{"formula": "TlCdFBr2", "sg": "P21/m", "case": "nanosheet, 1L", "xc": "rev-vdW-DF2", "theoretical lowest direct band-gap energy E_dir [eV]": 3.183}
{"formula": "wurtzite CdO(11-20) slab", "case": "film thickness 7.2 Å", "xc": "GGA-PBEsol", "theoretical lowest direct band-gap energy E_dir [eV]": 0.755, "measured": "CdO (Fm-3m): smallest direct gap = 2.26 eV (polycrystal, optical, degenerate n-type, annealed at 900 C, Burstein shifted, photocurrent spectroscopy)"}
{"formula": "SrAg2Te2", "sg": "P-3m1", "xc": "HSE", "theoretical lowest direct band-gap energy E_dir [eV]": 1.717, "hole effective mass mh* harmonically averaged over directions [m₀]": 0.263}
{"formula": "Ga4AlN3P2(100) slab", "sg": "C2", "case": "film thickness 7.7 Å", "xc": "GW (G0W0 from PBEsol)", "remark": "doubtful: the cells may differ in a second way, such as a distortion that only some of them made, so their differences needn't come from the stated change", "theoretical lowest direct band-gap energy E_dir [eV]": 1.916}
{"formula": "VMoNbS6", "sg": "Cm", "case": "nanosheet, 1L", "xc": "HSE06+D3(BJ)", "theoretical lowest direct band-gap energy E_dir [eV]": 0.559}
{"formula": "Zn2SnSiAs4", "sg": "I-42m", "xc": "GGA-PBEsol", "remark": "doubtful: the gap is so narrow that the bands may be crossed or inverted", "theoretical lowest direct band-gap energy E_dir [eV]": 0.027}
{"formula": "Sr2Sc2O5", "sg": "C2/m", "xc": "HISS", "theoretical lowest direct band-gap energy E_dir [eV]": 6.040}
{"formula": "Ca2CdSb2(010) slab", "sg": "Pnma", "case": "film thickness 6.9 Å", "xc": "HISS+SOC", "theoretical lowest direct band-gap energy E_dir [eV]": 0.763}
{"formula": "Pb4SnSSe4(11-20) slab", "sg": "R3m", "case": "film thickness 4.3 Å", "xc": "r²SCAN", "theoretical lowest direct band-gap energy E_dir [eV]": 1.699}
{"formula": "Fr5Br2I3", "sg": "C2/m", "case": "(110) surface, 15.2 Å film", "xc": "HSE", "theoretical lowest direct band-gap energy E_dir [eV]": 4.224}
{"formula": "Ba3MgGe2", "sg": "Ibam", "xc": "GGA-PBEsol", "remark": "doubtful: the gap is so narrow that the bands may be crossed or inverted", "theoretical lowest direct band-gap energy E_dir [eV]": 0.113}
{"formula": "Ga2Al3As2Sb3", "sg": "R3m", "xc": "HSE12s", "theoretical lowest direct band-gap energy E_dir [eV]": 0.484}
{"formula": "CsLi2BiBr6", "sg": "R-3", "case": "(11-20) surface, 3.5 Å film", "xc": "HISS", "theoretical lowest direct band-gap energy E_dir [eV]": 2.250}
{"formula": "LiCdPSe4(100) slab", "sg": "I-4", "case": "film thickness 12.4 Å", "xc": "MGGAC", "theoretical lowest direct band-gap energy E_dir [eV]": 2.784}
{"formula": "NaCdAs(110) slab", "sg": "F-43m", "case": "film thickness 18.4 Å", "xc": "GGA-PBEsol", "remark": "doubtful: the gap is so narrow that the bands may be crossed or inverted", "theoretical lowest direct band-gap energy E_dir [eV]": 0.030}
{"formula": "RhGaSe3", "sg": "P21/m", "case": "nanosheet, 2-layer stack", "xc": "TASK", "theoretical lowest direct band-gap energy E_dir [eV]": 1.159}
{"formula": "ZnSe", "sg": "Pmmn", "xc": "HSE", "theoretical lowest direct band-gap energy E_dir [eV]": 2.314, "measured": "ZnSe (F-43m): band gap = 2.82 eV"}
{"formula": "Mg2Cd3S2Se3(010) slab", "sg": "Cm", "case": "film thickness 6.3 Å", "xc": "GGA-PBEsol", "theoretical lowest direct band-gap energy E_dir [eV]": 2.071}
{"formula": "ordered Si0.5Ge0.25Sn0.25(110) slab", "sg": "Fmm2", "case": "13.0 Å thick hydrogen-passivated film", "xc": "HSE", "theoretical lowest direct band-gap energy E_dir [eV]": 1.429}
{"formula": "CoPTe(010) slab", "sg": "Pca21", "case": "film thickness 5.8 Å", "xc": "r²SCAN", "theoretical lowest direct band-gap energy E_dir [eV]": 0.751}
{"formula": "RaPo3(100) slab", "sg": "P4/mbm", "case": "film thickness 8.2 Å", "xc": "GGA-PBEsol", "theoretical lowest direct band-gap energy E_dir [eV]": 0.889}
{"formula": "ScPbIO6(11-20) slab", "sg": "P312", "case": "film thickness 5.4 Å", "xc": "mBEEF", "theoretical lowest direct band-gap energy E_dir [eV]": 2.587}
{"formula": "YAlO3(110) slab", "sg": "Pmc21", "case": "film thickness 11.8 Å", "xc": "HSEsol", "theoretical lowest direct band-gap energy E_dir [eV]": 5.371}
{"formula": "SrPo(001) slab", "sg": "Fm-3m", "case": "film thickness 13.5 Å", "xc": "LDA", "theoretical lowest direct band-gap energy E_dir [eV]": 1.662}